Calculated properties

Within EAM (force field), Zr3Ni (space group #223) is found to have a V/N of 19.8 A^3/atom.

Experimentally, unstrained GeO2 (P42/mnm) has a volume of 9.21 Å³/atom (diffraction). Within MS-B86bl, alpha-PbO2-type GeO2 (space group Pbcn) (-2% biaxial strain in the (010) plane) is found to have a V/N of 9.1 A^3/atom.

FeInSi2 (space group #63) was studied in r2SCAN meta-GGA, where its V/N equals 14.8 A^3/atom.

Ru2CoAgAl6 (space group Amm2) was studied in r2SCAN meta-GGA, where its V/N equals 13.7 A^3/atom.

Experiment gives GaN (P63mc) a volume of 11.52 Å³/atom (diffraction). Within SevenNet-0 (machine-learned potential), cubic gallium(III) nitride is found to have a V/N of 11.7 A^3/atom.

SiBiS (space group #12) was studied in rev-vdW-DF2, where its V/N equals 26.4 A^3/atom.

Within EAM (force field), W2Mo2Ni (space group P1) (+0.75% biaxial strain in the (001) plane) is found to have a V/N of 15.3 A^3/atom.

Sc2PtCu2 (space group I4/mmm) (-1.6% uniaxial strain along [110]) was studied in PET-OMat-S (machine-learned potential), where its V/N equals 16.2 A^3/atom.

Within HISS, BaCaZn2 (space group R3m) is found to have a V/N of 35.1 A^3/atom.

HfTaWN3 (space group #156) was studied in r2SCAN meta-GGA, where its V/N equals 10.8 A^3/atom.

SnGe3 (space group #160) was studied in r2SCAN meta-GGA, where its V/N equals 25.8 A^3/atom.

Within r2SCAN meta-GGA, MgZn2O3 (space group #156) (ε_[11-20] = -1.2%, uniaxial) is found to have a V/N of 11.8 A^3/atom.